{"compound": "Cs2BrI", "space_group": "P4/mmm", "system": "-0.5% biaxial strain in the (001) plane", "method": "MACE-MPA-0 (machine-learned potential)", "average volume per atom [Å^3/atom]": 46.0}
{"compound": "NbWO4", "space_group": "Cmmm", "system": "+1.5% uniaxial strain along [001]", "method": "PET-OMAD-S (machine-learned potential)", "average volume per atom [Å^3/atom]": 11.4}
{"compound": "Pr5Fe2In4", "space_group": "Pbam", "method": "DFT-PBE", "average volume per atom [Å^3/atom]": 26.4}
{"compound": "Ni2Cu5", "space_group": "No. 12", "system": "(001) in-plane biaxial strain of -2%", "method": "PET-OMat-S (machine-learned potential)", "average volume per atom [Å^3/atom]": 11.2}
{"compound": "CdS", "space_group": "No. 36", "method": "PET-OMat-S (machine-learned potential)", "average volume per atom [Å^3/atom]": 26.2, "expt.": "CdS (F-43m): volume = 24.81 Å³/atom (diffraction)"}
{"compound": "CrFeO3", "space_group": "R3c", "method": "PBEsol+U", "average volume per atom [Å^3/atom]": 9.9}
{"compound": "Al4ZrC4", "space_group": "No. 164", "system": "at 16 gigapascals", "method": "DFT-r2SCAN", "average volume per atom [Å^3/atom]": 11.0}
{"compound": "WN2", "space_group": "No. 227", "system": "+3% uniaxial deformation along [001]", "method": "DFT-PBEsol", "average volume per atom [Å^3/atom]": 25.7, "expt.": "unstrained WN2 (R-3m): volume = 13.18 Å³/atom (diffraction)"}
{"compound": "Mg2STe", "space_group": "No. 123", "system": "at 2 gigapascals", "method": "MACE-MPA-0 (machine-learned potential)", "average volume per atom [Å^3/atom]": 21.7}
{"compound": "SrZn2PAs", "space_group": "No. 156", "method": "MACE-MPA-0 (machine-learned potential)", "average volume per atom [Å^3/atom]": 22.0}
{"compound": "Mg2CdZnO4", "space_group": "No. 123", "system": "at 6 gigapascals", "method": "DFT-PBEsol", "average volume per atom [Å^3/atom]": 10.3}
{"compound": "wurtzite MnN", "system": "(0001) in-plane biaxial strain of +1%", "method": "DFT-PBEsol", "average volume per atom [Å^3/atom]": 9.6}
{"compound": "K2CdSe2O6", "space_group": "No. 166", "system": "(0001) in-plane biaxial strain of +0.5%", "method": "DFT-PBEsol", "average volume per atom [Å^3/atom]": 16.3, "expt.": "unstrained K2CdSe2O6 (R-3m): volume = 16.14 Å³/atom (298 K, diffraction)"}
{"compound": "B20 CoSi", "space_group": "P213", "system": "+1% biaxial strain in the (001) plane", "method": "MS2", "average volume per atom [Å^3/atom]": 10.6}
{"compound": "ZrNbMoN3", "space_group": "No. 11", "system": "+1% uniaxial deformation along [001]", "method": "DFT-PBEsol", "average volume per atom [Å^3/atom]": 10.6}
{"compound": "Zr10Al3P3", "space_group": "No. 189", "method": "DFT-PBE", "average volume per atom [Å^3/atom]": 19.5}